| crystal | symmetry | system | method | remark | V/N [A^3/atom] | experiment |
|---|---|---|---|---|---|---|
| antifluorite disilver telluride | - | - | LDA | - | 23.2 | Ag2Te (P21/c): volume = 22.56 Å³/atom (297 K, diffraction) |
| B2 AlRu | Pm-3m | - | r²SCAN | - | 13.3 | volume = 13.39 Å³/atom (diffraction) |
| α-quartz silicon(IV) oxide | - | +1% biaxial strain in the (0001) plane | BKS (force field) | - | 12.9 | unstrained SiO2 (P3221): volume = 12.56 Å³/atom (diffraction) |
| Nb4As3P | C2 | -1.6% biaxial strain in the (010) plane | PET-MAD-S 1.6+D3(BJ) (machine-learned potential) | - | 16.6 | - |
| O6SnSr2Zr | Fm-3m | - | MACE-MPA-0 (machine-learned potential) | - | 14.3 | - |
| C2MoV | R-3m | - | SCAN | - | 9.6 | - |
| AgCu3In2 | Amm2 | - | PBEsol | - | 15.6 | - |
| MoSeTe | P-6m2 | P-6m2 order with 7% unlike pairs | PBE+D3(BJ) | - | 21.8 | - |
| NbTi5 | Pmm2 | - | PET-OMAD-S (machine-learned potential) | - | 16.7 | - |
| InLi2Sn | Fm-3m | at 6 GPa | PET-OMAD-S (machine-learned potential) | - | 16.8 | - |
| CoCuHf2Sn2 | P3m1 | - | PET-OMat-S (machine-learned potential) | - | 18.5 | - |
| FePt2Pd | P4/mmm | - | PET-OMat-S (machine-learned potential) | - | 14.8 | - |
| Al6AsP5 | Cm | - | MACE-MPA-0 (machine-learned potential) | - | 21.4 | - |
| YCo9Si2 | I41/amd | - | PBE | - | 12.2 | - |
| diamond cubic Si | Fd-3m | - | r²SCAN | - | 20.2 | volume = 20.02 Å³/atom (diffraction) |
| CoMnAs2 | Pmn21 | at 16 GPa | PBE | - | 12.6 | - |
| Co3Ru | R-3m | -3% biaxial strain in the (0001) plane | SevenNet-l3i5 (machine-learned potential) | - | 11.4 | - |
| EuPb3 | P4/mmm | - | PBEsol | - | 28.5 | EuPb3 (Pm-3m): volume = 29.74 Å³/atom (diffraction) |
| fluorite-type gold dialuminide | - | at 3 GPa | rSCAN | - | 17.7 | AuAl2 (Fm-3m) at ambient pressure: volume = 18.00 Å³/atom (diffraction) |
| zinc-blende copper monochloride | F-43m | - | PBEsol | - | 18.6 | volume = 19.90 Å³/atom (diffraction) |
| rock-salt ScAs | Fm-3m | - | PBE | - | 20.7 | volume = 20.39 Å³/atom (diffraction) |
| bismuth scandium oxide | Pmm2 | - | PBE+D3(BJ) | - | 14.8 | BiScO3 (C2): volume = 13.73 Å³/atom (diffraction) |
| CdMnSeTe | R3m | +2% uniaxial strain along [0001] | PBEsol | not the ground state | 29.2 | - |
| AlBN2 | P3m1 | - | PBEsol | - | 8.2 | - |